Computed values

SrCoO6Br (space group P312)
functional: PET-OMat-S (machine-learned potential)
remark: without LO-TO splitting
highest zone-center phonon: 666 cm⁻¹

Cd2Ag2Ba3As4 (space group No. 164), in the unit cell of Ba3Au2Cd2As4
functional: DFT-PBEsol
remark: without LO-TO splitting
highest zone-center phonon: 177 cm⁻¹

IrW7 (space group No. 200)
functional: DFT-PBEsol
remark: without LO-TO splitting
highest zone-center phonon: 254 cm⁻¹

Nb4Se3S (space group No. 187), under an applied pressure of 5 GPa
functional: DFT-r2SCAN
remark: without LO-TO splitting
highest zone-center phonon: 383 cm⁻¹

Nb2Ba2O7 (space group No. 12), uniaxial strain ∥ [010]: +1.5%
functional: DFT-r2SCAN
remark: without LO-TO splitting
highest zone-center phonon: 891 cm⁻¹

AuLi2Br (space group No. 225)
functional: vdW-DF3-opt2
remark: without LO-TO splitting
highest zone-center phonon: 218 cm⁻¹

SnGeSi (space group No. 156)
functional: GFN1-xTB (tight binding)
remark: without LO-TO splitting
highest zone-center phonon: 438 cm⁻¹

HP1-silicon(IV) sulfide (space group No. 14), uniaxial strain ∥ [010]: +1.6%
functional: r²SCAN+D3(BJ)
remark: without LO-TO splitting
highest zone-center phonon: 605 cm⁻¹
observed: unstrained SiS2 (bulk chain structure of edge-sharing tetrahedra, Ibam): highest zone-centre phonon = 630 cm⁻¹ (Raman)

Sc2HfCu (space group P4/mmm)
functional: DFT-PBEsol
remark: without LO-TO splitting
highest zone-center phonon: 196 cm⁻¹

HfNbCr4 (space group F-43m), +3% biaxial strain in the (110) plane, other dimensions held
functional: DFT-PBEsol
remark: without LO-TO splitting
highest zone-center phonon: 350 cm⁻¹

Nb2HfO4 (space group No. 141)
functional: DFT-PBEsol
remark: without LO-TO splitting
highest zone-center phonon: 671 cm⁻¹

Ga2MoVTa2 (space group No. 115), in the unit cell of Hf2VMoGa2
functional: PET-OMat-S (machine-learned potential)
remark: without LO-TO splitting
highest zone-center phonon: 250 cm⁻¹

InCoMn2 (space group No. 99)
functional: MACE-MPA-0 (machine-learned potential)
remark: without LO-TO splitting
highest zone-center phonon: 176 cm⁻¹

CuNb3 (space group No. 223)
functional: PET-OMAD-S (machine-learned potential)
remark: without LO-TO splitting
highest zone-center phonon: 213 cm⁻¹

Ti2Zr4B3C (space group C2)
functional: PET-OMAD-S (machine-learned potential)
remark: without LO-TO splitting
highest zone-center phonon: 571 cm⁻¹

rutile-type ruthenium oxide, -1.5% (001) biaxial strain
functional: GFN1-xTB (tight binding)
remark: without LO-TO splitting
highest zone-center phonon: 575 cm⁻¹
observed: unstrained RuO2 (rutile, P42/mnm): highest zone-centre phonon = 716 cm⁻¹ (single crystal, B2g, highest of Raman-active modes only, Raman scattering)

SnPbSSe (space group No. 160), under an applied pressure of 1 GPa
functional: DFT-r2SCAN
remark: without LO-TO splitting
highest zone-center phonon: 232 cm⁻¹

Zn2CdSeTe2 (space group No. 119)
functional: DFT-PBEsol
remark: without LO-TO splitting
highest zone-center phonon: 195 cm⁻¹

MgEu4Se2Te3 (space group No. 160)
functional: MACE-MPA-0 (machine-learned potential)
remark: without LO-TO splitting
highest zone-center phonon: 209 cm⁻¹

AuKSe2 (space group No. 127), -1% (100) biaxial strain
functional: DFT-r2SCAN
remark: without LO-TO splitting
highest zone-center phonon: 228 cm⁻¹
observed: unstrained AuKSe2 (P4/mbm): highest zone-centre phonon = 231 cm⁻¹ (far-infrared absorption)

NiLa2C2 (space group No. 139)
functional: DFT-r2SCAN
remark: without LO-TO splitting
highest zone-center phonon: 665 cm⁻¹

Zn3MgSe2Te2 (space group No. 38)
functional: DFT-r2SCAN
remark: without LO-TO splitting
highest zone-center phonon: 289 cm⁻¹

Sc5C3N (space group No. 186), +4.5% shear deformation between [0001] and [1-100]
functional: MACE-MPA-0 (machine-learned potential)
remark: without LO-TO splitting
highest zone-center phonon: 574 cm⁻¹

In4AlNSb4 (space group R3m)
functional: DFT-PBEsol
remark: without LO-TO splitting
highest zone-center phonon: 495 cm⁻¹

BiLuO3 (space group No. 148), under an applied pressure of 8 GPa
functional: DFT-r2SCAN
remark: without LO-TO splitting
highest zone-center phonon: 598 cm⁻¹

SnMoY (space group No. 129)
functional: DFT-PBEsol
remark: without LO-TO splitting
highest zone-center phonon: 229 cm⁻¹

ZrPtSe3Te (space group No. 156)
functional: rVV10
remark: without LO-TO splitting
highest zone-center phonon: 232 cm⁻¹

SnCdPAs (space group No. 24), +2% equibiaxial strain in (100), other strain components zero
functional: PET-OMAD-S (machine-learned potential)
remark: without LO-TO splitting
highest zone-center phonon: 302 cm⁻¹

Ga2Ir2Y (space group No. 139)
functional: DFT-HSE06
remark: without LO-TO splitting
highest zone-center phonon: 268 cm⁻¹

solid hydrogen peroxide (HO) (space group No. 92)
functional: r²SCAN+D3(BJ)
remark: without LO-TO splitting
highest zone-center phonon: 3353 cm⁻¹

AlAu2MgCa (space group No. 119)
functional: DFT-PBEsol
remark: without LO-TO splitting
highest zone-center phonon: 305 cm⁻¹

InAl3P2Sb2 (space group C2), on the lattice of InGa3P2Sb2
functional: DFT-PBEsol
remark: without LO-TO splitting
highest zone-center phonon: 430 cm⁻¹